Simulation summary

hybrid DFT (HSE06) predicts that LaPtAu2 (C2/c) (at 3 GPa) has a density of electronic states g(E) within roughly 0.2 eV on either side of the Fermi level of 0.306 states/eV per atom.
DFT (PBEsol) gives YCoIr4 (Cmmm) (at 10 GPa) a density of electronic states g(E) within roughly 0.2 eV on either side of the Fermi level of 1.272 states/eV per atom.
HSEsol gives AlB2-type chromium diboride (P6/mmm, #191) (biaxially strained by +2% in the (0001) plane, cell otherwise fixed) a density of electronic states g(E) within roughly 0.2 eV on either side of the Fermi level of 0.176 states/eV per atom, a spin polarisation near the Fermi level of 9.01 % and a largest on-site spin moment of 2.437 Bohr magnetons. As measured, CrB2 (P6/mmm) has an ordered moment of 0.5 μB (for Cr, in a cycloidal order, by neutron scattering, on a very thin sample).
optB88-vdW predicts that TaCoNi (Cmcm, #63) has a density of electronic states g(E) within roughly 0.2 eV on either side of the Fermi level of 0.749 states/eV per atom.
DFT (r2SCAN) predicts that NaZr2Cl6 (P-31m, #162) has a density of electronic states g(E) within roughly 0.2 eV on either side of the Fermi level of 0.966 states/eV per atom.
HSE12s predicts that Au6BBi2 (Fm-3m, #225) (lattice parameters set to Pd6BBi2 values) has a density of electronic states g(E) within roughly 0.2 eV on either side of the Fermi level of 0.353 states/eV per atom.
PBEsol+SOC predicts that Pu2Co (P-62m, #189) has a density of electronic states g(E) within roughly 0.2 eV on either side of the Fermi level of 3.451 states/eV per atom, a largest on-site spin moment of 4.619 Bohr magnetons and a maximum absolute local orbital moment of 2.234 Bohr magnetons.
AM05 predicts that Hf2Zr6ON (Fm-3m, #225) (-0.5% [110] uniaxial strain) has a density of electronic states g(E) within roughly 0.2 eV on either side of the Fermi level of 0.787 states/eV per atom.
DFT (LDA) gives ε-Ti2N (P42/mnm) (+1.5% shear strain between [110] and [001]) a density of electronic states g(E) within roughly 0.2 eV on either side of the Fermi level of 0.470 states/eV per atom, a total energy per atom referenced to zero strain of 1.272 meV atom⁻¹ and a stress in shear of 2.309 GPa.
DFT (PBEsol) predicts that Hg3WN4 (I-42m) (+1% uniaxial strain along [001]) has a density of electronic states g(E) within roughly 0.2 eV on either side of the Fermi level of 0.152 states/eV per atom, a total energy per atom referenced to zero strain of 0.252 meV atom⁻¹ and an axial stress under uniaxial loading (tensile positive) of 0.580 GPa.
DFT (PBEsol) predicts that ZrPd2NiSi4 (Pm, #6) (biaxial ε∥ = +1.5%, (100) plane) has a density of electronic states g(E) within roughly 0.2 eV on either side of the Fermi level of 0.378 states/eV per atom, a total energy per atom referenced to zero strain of 3.664 meV atom⁻¹ and an average in-plane normal stress (+ tensile, − compressive) of 2.787 GPa.
DFT (r2SCAN) predicts that Rh5Pt (P-62m) has a density of electronic states g(E) within roughly 0.2 eV on either side of the Fermi level of 1.762 states/eV per atom, a Voigt–Reuss–Hill shear modulus of 97.78 GPa, a Young's modulus E in the Hill approximation of 262.6 GPa, a single-crystal elastic constant C11 of 450.9 GPa, a single-crystal elastic constant C12 of 173.9 GPa and a single-crystal elastic constant C13 of 210.4 GPa.